Simulation summary

niobium, external pressure of 15 GPa by PBEsol → volume per atom 16.3 Å3/atom [experimental value: Nb (Im-3m) at ambient pressure: volume 18.07 Å³/atom (diffraction)]
CaCu5-type YCu5 (P6/mmm) by PBEsol → volume per atom 14.3 Å3/atom [experimental value: volume 14.76 Å³/atom (diffraction)]
hexagonal LuAuGe (#186) by PBE → volume per atom 20.4 Å3/atom [experimental value: volume 19.68 Å³/atom (diffraction)]
Ti3HfCN3 (P4mm) by SevenNet-l3i5 (machine-learned potential) → volume per atom 10.4 Å3/atom
zinc-blende GaAs (F-43m), +3% biaxial strain in the (111) plane by PBE → volume per atom 24.9 Å3/atom [experimental value: unstrained GaAs (F-43m): volume 22.59 Å³/atom (diffraction)]
tetragonal BaCu$_2$Se$_2$ (#139) by PET-OMAD-S (machine-learned potential) → volume per atom 20.7 Å3/atom [experimental value: volume 21.52 Å³/atom (diffraction)]
trigonal In$_3$P$_2$As (#156) by GFN1-xTB (tight binding) → volume per atom 27.0 Å3/atom
rock-salt ScAs (Fm-3m), +1.2% biaxial strain in the (001) plane by r2SCAN → volume per atom 20.9 Å3/atom [experimental value: unstrained ScAs (Fm-3m): volume 20.39 Å³/atom (diffraction)]
TaTiC2 (P-6m2) by PET-OMat-S (machine-learned potential) → volume per atom 12.7 Å3/atom
tetragonal BaPbSe$_2$ (#123) by PET-OMAD-S (machine-learned potential) → volume per atom 32.1 Å3/atom
zinc-blende InP (F-43m), at 2 GPa by SCAN → volume per atom 24.8 Å3/atom [experimental value: InP (F-43m) at ambient pressure: volume 25.27 Å³/atom (diffraction)]
tetragonal CsInSe$_2$ (#140) by PBEsol → volume per atom 32.4 Å3/atom